Cs3TiF7 (P4/mbm): calculated and measured properties

### Lattice constant a
| source | value | notes |
|---|---|---|
| DFT-PBE | 8.645 Å | calculated |
| lab | 8.473 Å | K3SiF7 type |

### Lattice constant c
| source | value | notes |
|---|---|---|
| DFT-PBE | 6.361 Å | calculated |
| lab | 6.313 Å | diffraction |

### Volume
| source | value | notes |
|---|---|---|
| DFT-r2SCAN | 20.29 Å³/atom | calculated |
| PET-MAD-S 1.6 (machine-learned potential) | 20.16 Å³/atom | calculated |
| DFT-PBE | 21.63 Å³/atom | calculated |
| DFT-PBEsol | 19.54 Å³/atom | calculated |
| r2SCAN+rVV10 | 19.57 Å³/atom | calculated |
| lab | 20.60 Å³/atom | diffraction |